Formula; Space group; System; Method; Remark; Highest zone-center phonon [cm-1]; measured
In2PAs; P3m1; -0.5% uniaxial strain along [0001]; LDA; without LO-TO splitting; 313; -
orthorhombic HgZnMgTe3; Imm2, orthorhombic; -; PET-OMat-S (machine-learned potential); without LO-TO splitting; 259; -
ReMo3S8; P-6m2; -; GFN1-xTB (tight binding); "doubtful: it relaxed to a cell whose proportions differ from the given one's by over 8%; without LO-TO splitting"; 403; -
cubic YHF; F-43m, cubic; -; PBE; without LO-TO splitting; 929; -
monoclinic TaSi4C5; Cm, monoclinic; -; GFN1-xTB (tight binding); without LO-TO splitting; 791; -
SnS2; -; ultrathin sheet; PBE; without LO-TO splitting; 346; -
ZrPtS4; P2/m; -; PET-MAD-S 1.6+D3(BJ) (machine-learned potential); without LO-TO splitting; 339; -
ReO3-type WO3; -; ε_biax = +0.5% in the (001) plane; PBEsol; without LO-TO splitting; 561; -
TaS2; -; sheet; PBEsol; without LO-TO splitting; 375; -
trigonal HgPt2S3; P-3m1, trigonal; -; MACE-MPA-0 (machine-learned potential); without LO-TO splitting; 330; -
hexagonal SiNiGe; P63/mmc, hexagonal; -; PET-OMat-S (machine-learned potential); without LO-TO splitting; 285; -
tetragonal Ni3Pd3CoMn; P4mm, tetragonal; -; PET-OMat-S (machine-learned potential); without LO-TO splitting; 249; -
trigonal Cu2GeHfO4; P-3m1, trigonal; -; MACE-MPA-0 (machine-learned potential); without LO-TO splitting; 604; -
CsI; Fm-3m; -3% biaxial strain in the (001) plane; PBE+D3(BJ)+SOC; without LO-TO splitting; 80; unstrained CsI (Pm-3m): highest zone-centre phonon = 63.71 cm⁻¹ (measured phonon dispersion)
tetragonal NbTaK2O6; P4/mmm, tetragonal; ε_biax = -0.5% in the (110) plane; PET-MAD-S 1.6 (machine-learned potential); without LO-TO splitting; 745; -
δ-TiN; -; uniaxial [001] strain of +1%; SevenNet-l3i5 (machine-learned potential); without LO-TO splitting; 491; -
monoclinic Zn3CdMg2O6; Cm, monoclinic; uniaxial [001] strain of -0.75%; PBEsol; without LO-TO splitting; 577; -
ilmenite-type NbLiO3; R-3, rhombohedral; ε_biax = -2.4% in the (0001) plane; PBEsol; without LO-TO splitting; 795; unstrained NbLiO3 (R-3): highest zone-centre phonon = 738 cm⁻¹ (powder, Raman scattering)
tetragonal Au2Ti; I4/mmm, tetragonal; ε_biax = +1.6% in the (001) plane; PBEsol; without LO-TO splitting; 229; -
InAlSb2; P3m1; on the lattice of GaAlSb2; LDA; without LO-TO splitting; 348; -
trigonal MgSrLi2AsPO8; P3, trigonal; -; MACE-MPA-0 (machine-learned potential); without LO-TO splitting; 1013; -
antifluorite SnMg2; -; -; PBE; without LO-TO splitting; 210; highest zone-centre phonon = 221 cm⁻¹ (antifluorite, ceramic, 300 K, Raman spectroscopy)
high-temperature tetragonal NbPO5; -; ε_biax = -1% in the (001) plane; PBE; without LO-TO splitting; 1150; -
trigonal SnAl2ZnO6; P-3m1, trigonal; ε_biax = +1% in the (0001) plane; PBE+D3(BJ); without LO-TO splitting; 840; -
TlBiS2; R-3m; -2.4% uniaxial strain along [11-20]; PET-OMat-S (machine-learned potential); without LO-TO splitting; 239; -
trigonal ScLaO3; P-3m1, trigonal; using the LaYO3 cell parameters; PBEsol; without LO-TO splitting; 607; -
InSe; -; ultrathin sheet, both in-plane lattice constants changed by +2%; PBEsol+D3(BJ); without LO-TO splitting; 227; -
rock-salt ScBi; Fm-3m; -; MACE-MPA-0 (machine-learned potential); without LO-TO splitting; 176; -
tetragonal In2AsSb; P-4m2, tetragonal; -; PBEsol; without LO-TO splitting; 196; -
tetragonal TiZrPb2O6; P4/mmm, tetragonal; -; PBEsol; without LO-TO splitting; 741; -
cubic InZnGe; F-43m, cubic; -; PBE; without LO-TO splitting; 128; -
orthorhombic PtIrW2; Pmm2, orthorhombic; -; PBEsol; without LO-TO splitting; 192; -